{"formula": "ordered BaHf₀.₅Zr₀.₅Sb₂", "sg": "No. 10", "xc": "PET-MAD-S 1.6 (machine-learned potential)", "remark": "without LO-TO splitting", "highest zone-center phonon frequency [cm-1]": 167}
{"formula": "ordered Hf₀.₅Ti₀.₅GeO₄", "sg": "No. 44", "case": "+1.5% (001) biaxial strain", "xc": "DFT (r2SCAN)", "volume [Å³/atom]": 10.6}
{"formula": "Mo₆Nb", "sg": "No. 69", "xc": "hybrid DFT (HSE06)", "theoretical band gap [eV]": 0.00}
{"formula": "Y2ScGaN4", "sg": "Cmmm", "xc": "DFT (PBEsol)", "volume [Å³/atom]": 12.7}
{"formula": "AgCu₂₁Ir₂", "sg": "No. 10", "xc": "hybrid DFT (HSE06)", "theoretical band gap [eV]": 0.00}
{"formula": "Co₂CuSn", "sg": "No. 225", "xc": "PBEsol+SOC", "theoretical band gap [eV]": 0.00}
{"formula": "copper(I) tetracyanoborate", "sg": "No. 215", "xc": "hybrid DFT (HSE06)", "mean electron effective mass [m_e]": 2.45}
{"formula": "ZrTa3", "sg": "Fm-3m", "xc": "DFT (r2SCAN)", "bulk modulus [GPa]": 166}
{"formula": "NiTlSe", "sg": "C2/m", "case": "on the lattice of PtTlSe", "xc": "OFR2", "theoretical band gap [eV]": 0.00}
{"formula": "Fe₃O₁₄SbSi₂Sr₃", "sg": "No. 150", "case": "parallel magnetic moments", "xc": "WC", "volume [Å³/atom]": 13.3}
{"formula": "low-pressure magnesium boronitride", "xc": "DFT (r2SCAN)", "volume [Å³/atom]": 12.3, "lab value": "volume 12.46 Å³/atom (diffraction)"}
{"formula": "InNbPt", "sg": "No. 189", "xc": "DFT (LDA)", "density of states within about 0.2 eV of the Fermi level [states/eV per atom]": 0.820}
{"formula": "USn", "sg": "R-3m", "case": "+2.4% uniaxial strain along [0001]", "xc": "hybrid DFT (HSE06)", "remark": "doubtful: it relaxed to a cell whose proportions differ from the given one's by over 8%", "theoretical band gap [eV]": 0.00}
{"formula": "CoPtSn₈", "sg": "No. 21", "xc": "DFT (PBEsol)", "formation energy [eV/atom]": -0.22}
{"formula": "TaNb2Mo3", "sg": "P2/m", "case": "-1% biaxial strain in the (001) plane", "xc": "PET-MAD-S 1.6 (machine-learned potential)", "volume [Å³/atom]": 16.6}
{"formula": "As₄CdCuGe₂", "sg": "No. 82", "case": "+2.4% biaxial strain in (001), no Poisson relaxation", "xc": "DFT (r2SCAN)", "mean distance to the nearest neighbour [Å]": 2.467, "shortest distance from Ge to its first shell of neighbours [Å]": 2.481, "longest distance from Ge to its first shell of neighbours [Å]": 2.500}